Li$_2$AgCu$_3$O$_6$ (C2/m) | r²SCAN+U | computed band gap 0.20 eV
BaNi4O8 (R-3m) | r²SCAN+U | maximum atomic magnetic moment μ$_{max}$ 1.67 μ_B | saturation magnetization 0.00 T | FM stabilisation energy against the most favourable competing order -2 meV per magnetic atom
NaAgAs2 (Pna21) | HSE06 hybrid DFT | E$_f$ -0.20 eV/atom
Li5ErO4 (P2/c) | HSE06 hybrid DFT (remark: 4f levels left out) | computed min. direct gap 6.92 eV
Mg$_2$Rh$_3$Sb(11$\bar{2}$0) (R$\bar{3}$m) | DFT (PBEsol) | electron work function 4.41 eV
BaCu$_2$O$_4$ (Fmmm), temperature: 300 | r²SCAN+U | c-axis lattice thermal conductivity at 300 K from the Boltzmann transport equation with r2SCAN+U 6.06 W m-1 K-1
Ca$_4$Ta$_2$O$_9$ (P$\bar{3}$c1) | HSE06 hybrid DFT | computed min. direct gap 6.28 eV
BaNbO$_3$ (P6$_3$/mmc) | r2SCAN meta-GGA | E$_f$ -3.08 eV/atom
Cs$_2$In$_3$ (I4/mmm) | r2SCAN meta-GGA | E$_f$ -0.31 eV/atom
HfNb2O7 (C2/c) | HSE06, of the electrons alone, at long wavelengths | birefringence δ 0.125 | refractive index 2.171
barium trisulfide (P$\bar{4}$2$_1$m) | r2SCAN meta-GGA | cell volume per atom 25.2 A^3/atom [experiment: BaS3 (P21212): volume = 24.16 Å³/atom (diffraction)]
MgGaAlO4 (P4122) | r²SCAN, harmonic | r2SCAN-calculated lowest optical vibrational frequency at Γ (minus sign for imaginary modes) 169 cm^-1 | maximum Γ-point phonon frequency ω$_{max}$ (r²SCAN, no non-analytic term correction) 762 cm^-1 | ω$_{min}$ at cell-doubling q-points (r2SCAN, negative if imaginary) 111 cm^-1 | largest imaginary phonon frequency (r2SCAN, given as negative, 0 if none) 0 cm^-1 | max. phonon freq. (r2SCAN) 808 cm^-1 | r²SCAN mean phonon frequency 443 cm^-1